Calculated properties

Compound & Space group & Case & observed & Functional & Remark & Result \\
\hline
yttrium nitride & P63/mmc, No. 194 & - & YN (Fm-3m): density 5.89 g/cm³ (X-ray density), cohesive energy 1197 kJ/mol (heats of formation) & DFT-r2SCAN & - & ρ 5.71 g/cm3; E_coh 6.05 eV atom⁻¹ \\
ScHf3N4 & Pm-3m, No. 221 & - & - & DFT-r2SCAN & - & root-mean-square band velocity at E_F 10.68 10⁵ m/s; ω_p (E ∥ a) 8.03 eV; intraband plasma frequency for b-axis polarisation 8.03 eV; plasma frequency along the c axis 8.03 eV \\
Cd2OS & I-42d, No. 122 & - & - & DFT-HSE06 & - & mean atomic volume 20.3 Å^3/atom \\
(211) Nb2RhB2 surface & P4/mnc, No. 128 & - & - & DFT-r2SCAN & - & γ_surf 2.89 J/m² \\
(121) MgInAlSnSb4 surface & I-4, No. 82 & - & - & DFT-r2SCAN & - & γ_surf 0.58 J/m² \\
francium hydride & P63/mmc, No. 194 & - & - & DD-r2SCANH with spin-orbit coupling & - & DD-r²SCANH E_g(min. direct) − E_g(fundamental) 0.32 eV \\
AlV3O6F2 & Pmma, No. 51 & - & - & r2SCAN+U & - & shear modulus μ 91 GPa; elastic modulus 229 GPa \\
BaFeO3 & I4/mmm, No. 139 & - & - & DFT-r2SCAN & - & enthalpy of formation -2.21 eV atom⁻¹ \\
ScMo2C2H & Imm2, No. 44 & spin-orbit: if heavy & - & isotropic Eliashberg theory in r2SCAN & - & isotropic Eliashberg T_c 9.3 K \\
Tb18CuAl5 & P-62m, No. 189 & - & - & DFT-r2SCAN & 4f moments left out; the magnetic order is undecided & highest magnetic moment on any atom 0.05 Bohr magnetons; magnetization 0.01 T; unsigned degree of spin polarisation at E_F 3 %; energy of the lowest non-ferromagnetic order relative to the ferromagnetic state 1.6 meV per magnetic atom \\
ScC & I-42d & - & - & DFT-r2SCAN & - & mean atomic volume 12.7 Å^3/atom \\
germanium arsenide & R3m, No. 160 & - & GeAs (monoclinic layered, C2/m): band gap 0.8 eV (single crystal, 77 K, scanning tunnelling spectroscopy) & DFT-r2SCAN & - & calculated VBM–CBM gap 0.33 eV \\